Calculated properties

Formula  Space group  System  Method  Remark  Result  expt.
Ti<sub>2</sub>NF<sub>2</sub>Cl  Pmmm  uniaxially strained by -1% along [010]  PBEsol  -  unit-cell parameter a 3.033 Å; lattice constant b 3.856 Å; c-axis length 6.717 Å; ρ 3.872 g/cm³; avg. NN distance r<sub>NN</sub> 2.056 Å; min. F–1NN distance 1.945 Å  -
HfZrSe<sub>4</sub>  -  nanosheet  PBEsol  -  computed band gap E<sub>g</sub> 0.4 eV  -
Ga<sub>5</sub>AlN<sub>6</sub>  P3m1  (10-10) plane strained biaxially by -1.2%  PBE  without LO-TO splitting  maximum zone-center phonon frequency (no LO-TO splitting) 773 1/cm  -
BN  -  sheet, +1.6% biaxial strain in its plane  PBE  -  electron affinity χ 1.3 eV  -
LaTaO<sub>4</sub>  C2/c  -  PET-OMat-S (machine-learned potential)  -  volume per atom 14 A^3/atom  LaTaO4 (Cmc21): volume 13.63 Å³/atom (diffraction)
FeCo<sub>2</sub>O<sub>4</sub>  Imma  -  PBE+U  -  E<sub>form</sub> -1.5 eV atom⁻¹  -
MgCr<sub>4</sub>O<sub>8</sub>  F-43m  (001) plane strained biaxially by -0.5%  PBE  -  volume per atom 11 A^3/atom  -
InTlAlAs<sub>3</sub>  Cm  -  r2SCAN  -  E<sub>form</sub> -0.3 eV atom⁻¹  -
AlBN<sub>2</sub>  P3m1  -  GW (G0W0 from PBE)  -  computed E<sub>g</sub> (direct) 6.302 eV  -
Al2O3  R3m  -  PBE  -  ρ 3.639 g/cm³; avg. NN distance r<sub>NN</sub> 1.883 Å; unit-cell parameter a 3.035 Å; c-axis length 17.50 Å; closest interatomic contact involving aluminum 1.752 Å  Al2O3 (hexagonal, R-3c): density 4 g/cm³
In  P6<sub>3</sub>/mmc  -  WC  without LO-TO splitting  maximum zone-center phonon frequency (no LO-TO splitting) 118 1/cm  -
WAl<sub>5</sub>  P6<sub>3</sub>22  -  r2SCAN  -  density of states within about 0.4 eV of the Fermi energy 0.165 states/eV per atom  -
Hg<sub>2</sub>SSe  P3m1  uniaxially strained by +1% along [0001]  rev-vdW-DF2  -  strain energy E<sub>s</sub> 0.463 meV per atom; σ<sub>uniaxial</sub> (tensile > 0) 0.531 GPa  -
Li4TeSeO8  Amm2  -  SCAN  doubtful  hole eff. mass (directional harmonic avg.) 2.488 m0  -
LuTaO4  Pmn21  on the lattice of ScTaO4  PBEsol  doubtful  hole eff. mass (directional harmonic avg.) 2.517 m0  -
CsCl-type MnPt  -  -  PBEsol  not the ground state; without LO-TO splitting  maximum zone-center phonon frequency (no LO-TO splitting) 207 1/cm  -
AlB2-type YB<sub>2</sub>  -  -  PW91  -  density of states within about 0.2 eV of the Fermi energy 0.321 states/eV per atom; mean carrier speed at the Fermi energy 6.042 10⁵ m/s  -
Sn4Ge3Si5  Cm  +3% biaxial strain in the (100) plane  PBE  -  computed band gap E<sub>g</sub> 0.0 eV  -
zinc-blende SiGe  -  uniaxially strained by +2% along [111]  GFN1-xTB (tight binding)  -  lowest ω<sub>opt</sub>(Γ) (< 0 if imaginary) 317.0 1/cm  -
ScRuFe<sub>2</sub>O<sub>6</sub>  R3  -  rSCAN  -  total magnetic moment per atom 0.1 μB per atom  -
Sn<sub>3</sub>GeSi<sub>2</sub>N<sub>8</sub>  Pm  (001) plane strained biaxially by -3.6%  PBEsol  -  strain energy E<sub>s</sub> 21.96 meV per atom; average in-plane stress (σ<sub>xx</sub> + σ<sub>yy</sub>)/2 (tensile > 0) -7.466 GPa  -
GeSnO<sub>2</sub>  Imma  -  AM05  -  electron effective mass m* 0.37 m0  -
GeHf5N8  Pm  -  PBEsol  -  volume per atom 15 A^3/atom  -
GaAlN2  P3m1  +2.4% uniaxial strain along [1-100]  SevenNet-0 (machine-learned potential)  -  strain energy E<sub>s</sub> 5.196 meV per atom; σ<sub>uniaxial</sub> (tensile > 0) 6.268 GPa  -
FeMg<sub>3</sub>S<sub>8</sub>  R-3  (11-20) plane strained biaxially by -4.5%  PBEsol  -  strain energy E<sub>s</sub> 38.62 meV per atom; average in-plane stress (σ<sub>xx</sub> + σ<sub>yy</sub>)/2 (tensile > 0) -8.494 GPa  -
TiNiSi  P-62m  -  SevenNet-0 (machine-learned potential)  -  bulk modulus B<sub>0</sub> 179 GPa  -
SnSiGe<sub>2</sub>  P3m1  (0001) plane strained biaxially by +3%  PBE  -  density of states at the Fermi level 0.076 states/eV per atom; strain energy E<sub>s</sub> 18.57 meV per atom; average in-plane stress (σ<sub>xx</sub> + σ<sub>yy</sub>)/2 (tensile > 0) 3.606 GPa  -
GaSc<sub>4</sub>InN<sub>6</sub>  C2/m  -  PBEsol  -  volume per atom 11 A^3/atom  -
BaSrZr2O6  P4/mmm  +0.8% uniaxial strain along [001]  rigid-ion Morse (force field)  -  volume per atom 15 A^3/atom  -
TaW<sub>2</sub>  Fmmm  (001) plane strained biaxially by +1.5%  EAM (force field)  -  lowest ω<sub>opt</sub>(Γ) (< 0 if imaginary) 87.96 1/cm  -
Zn5Se2Te3  Cm  -  MACE-MPA-0+D3(BJ) (machine-learned potential)  -  volume per atom 26 A^3/atom  -
TiNbO<sub>4</sub>  P-4m2  -  PET-OMat-S (machine-learned potential)  -  volume per atom 11 A^3/atom  -